1. tetragonal WGe₂ (space group I4/mmm, no. 139): PET-OMAD-S (machine-learned potential) (remark: without LO-TO splitting) maximum zone-center phonon frequency (no LO-TO splitting) 260 cm⁻¹
2. Hf6PtAl2 (space group P-62m), at 8 GPa: r2SCAN (remark: without LO-TO splitting) maximum zone-center phonon frequency (no LO-TO splitting) 346 cm⁻¹
3. orthorhombic ordered Ge₀.₇₅Si₀.₂₅ (space group Pmma, no. 51): PBEsol (remark: without LO-TO splitting) maximum zone-center phonon frequency (no LO-TO splitting) 395 cm⁻¹
4. CuAsTe (space group Pmn21): SevenNet-0 (machine-learned potential) (remark: without LO-TO splitting) maximum zone-center phonon frequency (no LO-TO splitting) 184 cm⁻¹
5. cubic Al₂CuTi (space group Fm-3m, no. 225): PET-OMat-S (machine-learned potential) (remark: without LO-TO splitting) maximum zone-center phonon frequency (no LO-TO splitting) 327 cm⁻¹
6. tetragonal Y₂Ba₃S₆ (space group I4/mmm, no. 139): PBEsol (remark: without LO-TO splitting) maximum zone-center phonon frequency (no LO-TO splitting) 372 cm⁻¹
7. wurtzite GaN, strained +6.75% in shear between [1-100] and [11-20]: PBEsol (remark: without LO-TO splitting) maximum zone-center phonon frequency (no LO-TO splitting) 677 cm⁻¹; vs observed: unstrained GaN (P63mc): highest zone-centre phonon = 692 cm⁻¹ (300 K, inelastic x-ray scattering)
8. orthorhombic ZnNb₅ (space group Cmmm, no. 65): HSE06 (remark: without LO-TO splitting) maximum zone-center phonon frequency (no LO-TO splitting) 236 cm⁻¹